We ran DFT-PBE on MoReCo2P2 [Pmn21] and found that its volumetric mass density is 10.62 g/cm³, its average distance from each atom to its closest neighbor is 2.235 Å, its lattice constant a is 3.771 Å, its lattice parameter b is 5.714 Å, its c-axis lattice parameter is 6.704 Å and its mean radius of the first coordination shell around the molybdenum site is 2.348 Å.
When Au2PbP2 [Cmcm, #63] (ε_biax = -0.75% in the (010) plane) is calculated with DFT-PBE, the cell volume per atom is 21.4 Å3/atom. Experiment gives unstrained Au2PbP2 (Cmcm) a volume of 20.64 Å³/atom (diffraction).
We ran PET-OMat-S (machine-learned potential) on NbTaCSi [R3m, #160] and found that its cell volume per atom is 14.3 Å3/atom.
When dhcp Pd is calculated with GFN1-xTB (tight binding), the cell volume per atom is 15.9 Å3/atom. Measurements on Pd (Fm-3m) find a volume of 14.71 Å³/atom (diffraction).
When Sn7Si [Cm, #8] is calculated with DFT-r2SCAN, the calculated band gap is 0.00 eV.
We ran PET-MAD-S 1.6 (machine-learned potential) on CdHgZn3Se5 [Imm2, #44] and found that its enthalpy of formation is -0.71 eV per atom.
When RuCo3Si4 [R3] is calculated with PET-OMat-S (machine-learned potential), the enthalpy of formation is -0.60 eV per atom.
We ran DFT-PBEsol on MnNiAsBr [P3m1, #156] (pressurized to 4 GPa) and found that its density of states N(E) averaged over approximately EF ± 0.2 eV is 0.492 states/eV per atom, its avg. Fermi velocity vF is 2.937 10⁵ m/s, its spin polarisation in the vicinity of the Fermi level is 44.50 % and its maximum spin magnetic moment on a single atom is 3.174 Bohr magnetons.
We ran DFT-PBEsol on Ga2PAs [P-4m2] (on the lattice of Al2PAs) and found that its bulk modulus is 72 GPa.
When Pb2SiGeN4 [P3m1, #156] (ε_biax = -1% in the (0001) plane) is calculated with PBE+D3(BJ), the E_strained − E_unstrained is 3.056 meV per atom and the ⟨σ∥⟩ (tension positive) is -3.187 GPa.
We ran r²SCAN+D3(BJ) on zincblende ZnTe (ε_biax = -3% in the (110) plane) and found that its calculated band gap is 1.83 eV. In experiments on unstrained ZnTe (F-43m), the band gap is 2.26 eV.
When LiIrF6 [R-3, #148] is calculated with DFT-PBE, the density of states N(E) averaged over approximately EF ± 0.2 eV is 0.818 states/eV per atom, the spin polarisation in the vicinity of the Fermi level is -99.99 % and the maximum spin magnetic moment on a single atom is 1.234 Bohr magnetons.
When Sr2ZrPbO6 [P4/mmm, #123] (lattice parameters set to Ba2ZrPbO6 values) is calculated with PET-OMat-S (machine-learned potential), the wavenumber of the lowest-lying optical phonon at the Brillouin zone centre (negative if imaginary) is -157.8 cm-1.
When Lu4La2Mn23 [Imm2, #44] is calculated with DFT-PBE, the maximum spin magnetic moment on a single atom is 2.770 Bohr magnetons.
When InGaAl2P4 [Pm, #6] is calculated with DFT-PBE, the enthalpy of formation is -0.46 eV per atom.
When Ba2ZrTiO6 [P4/mmm] (-2% biaxial strain in the (001) plane) is calculated with DFT-PBEsol, the calculated band gap is 2.21 eV. In experiments on unstrained Ba2ZrTiO6 (alloy, Pm-3m), the band gap is 3.3 eV (diffuse reflectance).